BiSbTe$_3$ (space group P2/m), pressurized to 1.5 GPa by r2SCAN+D4 → V/N 32.7 Å3/atom
YInO3 (space group Pnma), at 6 GPa by PET-MAD-S 1.6+D3(BJ) (machine-learned potential) → V/N 12.4 Å3/atom; vs experiment: YInO3 (P63cm) at ambient pressure: volume 13.86 Å³/atom (diffraction)
SnS$_2$ (space group Pbcn) by MACE-MPA-0 (machine-learned potential) → V/N 22.9 Å3/atom
Cu4AlGaS6 (space group Cm), -1.2% biaxial strain in the (001) plane by PBEsol → V/N 17.5 Å3/atom
CaMgAgLa (space group Imm2) by PBEsol → V/N 27.3 Å3/atom
AlRh$_2$Si (space group P4/mmm) by optPBE-vdW → V/N 13.5 Å3/atom
Al$_3$Ni$_2$ (space group Immm) by r2SCAN+rVV10 → V/N 12.9 Å3/atom
Hf$_4$InSnN$_2$ (space group P-6m2) by HSEsol → V/N 16.3 Å3/atom
Cd3Zn2Al (space group Cmmm) by PET-OMAD-S (machine-learned potential) → V/N 18.7 Å3/atom
pyrite-type ZnO$_2$, +1% (001) biaxial strain by HSE06 → V/N 9.8 Å3/atom
Ba$_2$BiNbO$_6$ (space group C2/m) by r2SCAN+D3(BJ)-ATM → V/N 15.7 Å3/atom
Nb$_2$Ni$_3$Pt (space group C2) by r2SCAN → V/N 13.7 Å3/atom